DFT results

YLuO3 (P3m1) / SevenNet-l3i5 (machine-learned potential) / average volume per atom: 13.3 Å^3/atom
antiperovskite Cr3PtN, ferromagnetic configuration / GGA-PBE / average volume per atom: 11.3 Å^3/atom
lithium chloride (P63mc) / GGA-PBE / average volume per atom: 20.9 Å^3/atom [experimental value: LiCl (Fm-3m): volume 17.00 Å³/atom (diffraction)]
ordered CdSe0.25Te0.75 (R-3m) / DFT-LDA / average volume per atom: 25.1 Å^3/atom
SrBa2F6 (P-3m1) / GGA-PBEsol / average volume per atom: 18.2 Å^3/atom
Ba2SrTi2SnO9 (Cmmm) / vdW-DF / average volume per atom: 13.8 Å^3/atom
LiGePO5 (Pnma) / DFT-LDA / average volume per atom: 9.6 Å^3/atom
TaCr4C5 (R-3m), ferromagnetic configuration / GGA-PBEsol / average volume per atom: 8.9 Å^3/atom